Simulation summary

As measured, CdGeAs2 (I-42d) has a formation enthalpy of -64.8 kJ/mol. With r²SCAN, we obtain for CdGeAs₂ [Amm2] (remark: doubtful: it includes the strain energy of another functional's geometry) an enthalpy of formation of -0.04 eV/atom.
With SevenNet-0 (machine-learned potential), we obtain for W3MoO12 [P4/mmm] (remark: without LO-TO splitting) a highest optical phonon frequency at Γ of 953 1/cm.
Calculations on GaAl₂P₃ [Cc] (+2.4% biaxial strain parallel to (010)) with GFN1-xTB (tight binding) yield a V/N of 22.5 Å³/atom.
In the lab, ZrO2 (phase not stated) shows a formation enthalpy of -1097 kJ/mol (298 K). Calculations on ZrO2 [Pca21] with RPBE (remark: doubtful: it includes the strain energy of another functional's geometry) yield an enthalpy of formation of -3.19 eV/atom.
With PW91, we obtain for TaW₂Mo₂C₅ [P3m1] a near-Fermi-level density of states (DOS, window half-width ≈ 0.2 eV) of 0.287 states/eV per atom.
With LDA, we obtain for CdSnGe2O4 [P4mm] (remark: doubtful: the gap is so narrow that the bands may be crossed or inverted) a computed direct band gap of 0.048 eV.
With PBEsol, we obtain for HfTi₇Si₇Ge [Pm] a V/N of 14.9 Å³/atom.
With PBE, we obtain for TaVSe₅ [I4mm] a near-Fermi-level density of states (DOS, window half-width ≈ 0.2 eV) of 0.571 states/eV per atom, a spin polarization ratio near the Fermi energy of 35.41 % and a largest local magnetic moment (spin contribution) of 0.912 Bohr magnetons.
Calculations on HfGeO₄ [P321] (at a pressure of 0.5 GPa) with SCAN yield a computed direct band gap of 4.551 eV.
With WC, we obtain for CoZn₃ [P4₂/mnm] a net magnetization of 0.00 μB per atom.
With PBE, we obtain for Sn₂HfGeP₄ [Cm] a computed direct band gap of 0.790 eV.
Calculations on K₂ClBr [R3̄m] with HSE06@PBE yield a computed Eg of 5.71 eV.
With HSE06+D3(BJ), we obtain for a 2D form of GaS a computed direct band gap of 3.449 eV.
With HSE06@PBE, we obtain for rock-salt BaTe a computed Eg of 2.30 eV.
Calculations on Sn₃Si₅ [P4̄3m] (-2.4% uniaxial strain parallel to [111]) with WC yield a computed Eg of 0.22 eV.
Calculations on Ge₂Bi₂Te₅ [Cm] (+1.5% uniaxial strain parallel to [100]) with r²SCAN yield a maximum first-shell Bi–neighbour separation r_max of 3.468 angstrom.
Calculations on LaB₆ [Pm3̄m] (-1% biaxial strain parallel to (111)) with r²SCAN yield a near-Fermi-level density of states (DOS, window half-width ≈ 0.2 eV) of 0.126 states/eV per atom, an energy relative to the unstrained structure of 2.386 meV per atom and an avg. in-plane stress (+ = tension) of -3.564 GPa.
When BiIn (P4/nmm) is measured, the volume is 29.88 Å³/atom (diffraction). With PET-OMAD-S (machine-learned potential), we obtain for BiIn [P4/mmm] a V/N of 28.4 Å³/atom.
Calculations on InGaAlN₃ [Cc] (-0.8% uniaxial strain parallel to [010]) with PBE0 yield a computed Eg of 3.42 eV.
Calculations on MgCdAs2O7 [C2] (on the lattice of MgZnAs2O7) with PBEsol yield an average nearest-neighbour interatomic distance of 1.764 angstrom and a Cd-site bond length averaged over the 6 nearest neighbours of 2.208 angstrom.
Calculations on a 2D form of GeBi₂Te₄ with PBEsol+SOC (remark: doubtful) yield an electron work function of 4.60 eV.
With HSE06, we obtain for YAlInN3 [P3m1] a computed Eg of 2.71 eV.
Calculations on GaB₇N₈ [Imm2] (at a pressure of 1 GPa) with PET-OMAD-S+D3(BJ) (machine-learned potential) yield a V/N of 9.5 Å³/atom.
Calculations on WAlCrN3 [R32] with HSE03 (remark: doubtful: the k-points may have missed a band edge, or a crossing of bands) yield a computed Eg of 0.94 eV.